[PBE] MgZn3O4 [Cm], -3% biaxial strain in the (100) plane: atomic volume = 11.9 Å³ per atom
[MACE-MPA-0 (machine-learned potential)] Hf6AlSiC4 [P-6m2, no. 187]: atomic volume = 14.9 Å³ per atom
[r2SCAN] wurtzite GaAs [P63mc]: atomic volume = 22.9 Å³ per atom; vs measured: GaAs (F-43m): volume = 22.59 Å³/atom (diffraction)
[rSCAN] CsPbCl2Br [P4/mmm], +2.4% biaxial strain in the (100) plane: atomic volume = 39.5 Å³ per atom
[LDA] Os2Ge3 [P-4c2, no. 116]: atomic volume = 15.1 Å³ per atom; vs measured: volume = 15.02 Å³/atom (diffraction)
[PET-MAD-S 1.6 (machine-learned potential)] AsTe2I [Pmma, no. 51]: atomic volume = 33.6 Å³ per atom
[SevenNet-l3i5 (machine-learned potential)] GeSi3 [Fmm2]: atomic volume = 22.3 Å³ per atom
[r2SCAN] Cs2SnBr3I3 [R3m, no. 160]: atomic volume = 42.1 Å³ per atom
[PBE] brownmillerite-type Sr2In2O5, -2% uniaxial strain along [001]: atomic volume = 15.9 Å³ per atom; vs measured: unstrained Sr2In2O5 (Ima2): volume = 15.46 Å³/atom (diffraction)
[PBE+U] Na2Mn3BiO8 [R-3m, no. 166]: atomic volume = 13.0 Å³ per atom
[PBEsol] Hf2Ag [I4/mmm]: atomic volume = 19.8 Å³ per atom
[CHGNet 0.3.0+D3(BJ) (machine-learned potential)] ordered Hf0.5Zr0.5O2 [P21, no. 4], -1.2% biaxial strain in the (001) plane: atomic volume = 11.6 Å³ per atom